First-principles data

[r2SCAN + spin-orbit coupling] NaCaB5O9 (P2_1/c, No. 14): r²SCAN energy gap with spin-orbit interaction = 6.08 eV
[r2SCAN + spin-orbit coupling] SrCa2PbS4 (Imma, No. 74): r²SCAN energy gap with spin-orbit interaction = 2.53 eV
[r2SCAN + spin-orbit coupling] BaCaTi2N4 (P4mm, No. 99): r²SCAN energy gap with spin-orbit interaction = 1.01 eV
[r2SCAN + spin-orbit coupling] LaP5 (P2_1/m, No. 11): r²SCAN energy gap with spin-orbit interaction = 0.30 eV
[r2SCAN + spin-orbit coupling] BaPdO3 (P6_3/mmc, No. 194): r²SCAN energy gap with spin-orbit interaction = 1.78 eV
[r2SCAN + spin-orbit coupling] spinel Zr3N4: r²SCAN energy gap with spin-orbit interaction = 0.97 eV; vs experimental value: Zr3N4 (phase not stated): band gap = 2.2 eV (approximate value)
[r2SCAN + spin-orbit coupling] Zn3Sb4O6F6 (I-43m, No. 217): r²SCAN energy gap with spin-orbit interaction = 3.49 eV
[r2SCAN + spin-orbit coupling] SbH3SO4F6 (P-1, No. 2): r²SCAN energy gap with spin-orbit interaction = 5.51 eV
[r2SCAN + spin-orbit coupling] K2Pb2Ge2O7 (P-3): r²SCAN energy gap with spin-orbit interaction = 3.42 eV
[r2SCAN + spin-orbit coupling] CuAu-ordered Ga2SbAs: r²SCAN energy gap with spin-orbit interaction = 0.14 eV; vs experimental value: GaAs0.5Sb0.5 (alloy, F-43m): band gap = 0.81 eV
[r2SCAN + spin-orbit coupling] Sc2Pt2SbAs (Pm, No. 6): r²SCAN energy gap with spin-orbit interaction = 0.00 eV
[r2SCAN + spin-orbit coupling] TlCr2RhO8 (P-3m1, No. 164): r²SCAN energy gap with spin-orbit interaction = 1.27 eV
[r2SCAN + spin-orbit coupling] Al2O3 (Cmc21): r²SCAN energy gap with spin-orbit interaction = 4.96 eV; vs experimental value: Al2O3 (phase not stated): band gap = 8.7 eV (approximate value)
[r2SCAN + spin-orbit coupling] Na2Ba2BiSb (P-6m2, No. 187): r²SCAN energy gap with spin-orbit interaction = 0.27 eV
[r2SCAN + spin-orbit coupling] ilmenite AgSbO3: r²SCAN energy gap with spin-orbit interaction = 0.63 eV; vs experimental value: optical gap = 2.5 eV (at room temperature, by spectroscopic ellipsometry, on a pressed pellet)
[r2SCAN + spin-orbit coupling] double perovskite Sr2InSbO6: r²SCAN energy gap with spin-orbit interaction = 2.64 eV; vs experimental value: optical gap = 4.0 eV (roughly, leaving aside a weak absorption at lower energies, at room temperature, by diffuse reflectance, on a powder)